Benchmark for K2Ge2Se5 (P21/m)

Volume. Calculations give 31.58 Å³/atom with r2SCAN+rVV10 and 34.63 Å³/atom with PBE. Experiment gives 32.08 Å³/atom (diffraction).